When Nb (space group Im-3m) is calculated with r2SCAN+SOC, the average DOS within approximately ±0.2 eV of the Fermi level is 1.449 states/eV per atom and the average vF is 5.825 10⁵ m/s.
We ran PBE on a two-dimensional crystal of 3R-niobium disulphide (thickness 1 layer) and found that its workfunction is 6.05 eV.
When the (11-20) surface plane of CoPt intermetallic (space group R-3m, no. 166) (5.3 Å slab) is calculated with LDA, the workfunction is 5.26 eV.
We ran HSEsol on ZnGeAsP (space group I2₁2₁2₁, no. 24) and found that its calculated energy band gap is 1.33 eV.
We ran PBE+D3(BJ) on NbTa₅O₉Se₃ (space group P31m, no. 157) and found that its D_calc is 8.906 g/cc, its mean NN distance is 2.168 Å, its a-axis lattice constant is 5.311 Å, its c-axis length is 10.52 Å, its mean interatomic distance between tantalum and its 3 nearest neighbouring atoms is 2.083 Å and its mean interatomic distance between niobium and its 3 nearest neighbouring atoms is 2.139 Å.
When a neutral vacancy on the W sublattice in zirconium tungsten carbide ZrWC (space group P3m1, no. 156) (vs. pure elements, 27 atoms/cell) is calculated with PET-OMat-S (machine-learned potential), the energy of formation is 3.45 eV.
We ran PBEsol on gallium antimonide and found that its a-axis lattice constant is 6.114 Å, its D_calc is 5.564 g/cc, its mean NN distance is 2.648 Å and its mean interatomic distance between gallium and its 4 nearest neighbouring atoms is 2.648 Å. Measurements on it find a = 6.096 Å (zincblende, 298 K) and a density of 5.613 g/cm³ (300 K).
We ran PBE on the tantalum tungsten platinum germanide Ta₂WPtGe₄ (space group Pm, no. 6) and found that its D_calc is 12.98 g/cc, its mean NN distance is 2.590 Å, its a-axis lattice constant is 4.812 Å, its lattice parameter b is 4.473 Å, its c-axis length is 6.178 Å and its β (conventional cell) is 97.30 °.
When a two-dimensional crystal of 1T-Sc₂CCl₂ (thickness 1 layer) is calculated with HSEsol, the calculated minimum direct energy gap is 2.019 eV.
We ran PBE+D3(BJ) on a neutral vacancy on the S sublattice (site 2 of 2) in SnSSe (space group P3m1, no. 156) (vs. pure elements, 24 atoms/cell) and found that its energy of formation is 1.80 eV.
We ran revPBE+D3(BJ) on wurtzite lithium iodide and found that its calculated largest energy gap near the Fermi level is 4.547 eV and its calculated ε(lowest unoccupied) − ε(highest occupied) is 4.547 eV. In experiments on LiI (P63mc), the optical gap is 6.12 eV (film, exciton spectrum).
When the (11-20) surface plane of copper chromium diselenide (space group R3m, no. 160) (3.7 Å slab) is calculated with r²SCAN (remark: doubtful: it includes the strain energy of another functional's geometry), the γ_surf is 0.48 J/m^2.